Computed values

[PET-OMat-S (machine-learned potential)] ordered Ta0.5Nb0.5MoCo6 in P-6m2, +0.5% (0001) biaxial strain: volume per atom = 11.8 Å3/atom
[PBE] HfSiC2 in P63mc, P3m1 configuration, 50% heteroatomic pairs: volume per atom = 13.3 Å3/atom
[MACE-MPA-0 (machine-learned potential)] ordered MgS0.875Se0.125 in P3m1: volume per atom = 23.7 Å3/atom
[LDA] InBNAs in P3m1: volume per atom = 13.9 Å3/atom
[r²SCAN] NaLaTi2O6 in P4/mmm, +2% (110) biaxial strain: volume per atom = 12.0 Å3/atom
[SevenNet-l3i5+D3(BJ) (machine-learned potential)] ordered Sc0.5Al0.5YN2 in P-42m: volume per atom = 15.0 Å3/atom
[MACE-MPA-0 (machine-learned potential)] Zr5CN4 in C2/m: volume per atom = 12.4 Å3/atom
[r2SCAN+SOC] LiI in Fm-3m, at 1 GPa: volume per atom = 26.1 Å3/atom; vs expt.: LiI (Fm-3m) at ambient pressure: volume 27.00 Å³/atom (diffraction)
[r2SCAN+D3(BJ)+SOC] HfMoN2 in P-6m2: volume per atom = 10.7 Å3/atom
[PBE] ZrHf2TiSe8 in C222: volume per atom = 26.1 Å3/atom
[rev-vdW-DF2] ordered WSe1.5Te0.5 in P3m1, +3% (0001) biaxial strain: volume per atom = 22.8 Å3/atom
[PBEsol] ordered Hg0.8Zn0.2Se0.2Te0.8 in I-4: volume per atom = 31.3 Å3/atom
[PBEsol] ordered GeS0.5Te0.5 in Cm, under uniaxial strain of -1.2% in the [100] direction: volume per atom = 22.5 Å3/atom
[LDA] GeBiSbSe4 in R3m: volume per atom = 25.4 Å3/atom
[PBEsol] Al2PAs in Cm, +0.5% uniaxial strain along [100]: volume per atom = 21.7 Å3/atom
[optB88-vdW] InBi3Te3 in R3m, +3% biaxial strain in the (0001) plane: volume per atom = 35.9 Å3/atom